Compound  Space group  Functional  V/N [Å³ per atom]  experiment
ottemannite Sn2S3  Pnma  r²SCAN+D3  24  volume = 23.28 Å³/atom (diffraction)
half-Heusler DyNiSb  -  LAK  22  volume = 20.92 Å³/atom (diffraction)